Calculated properties

In experiments on V3B2 (P4/mbm), the volume is 10.02 Å³/atom (diffraction). With SevenNet-0 (machine-learned potential), we obtain for V3B2 [P4/mbm] a mean atomic volume of 9.9 A^3/atom.
Calculations on SrYCuS3 [Cmcm] with PET-OMat-S (machine-learned potential) yield a ΔHf of -1.71 eV atom⁻¹.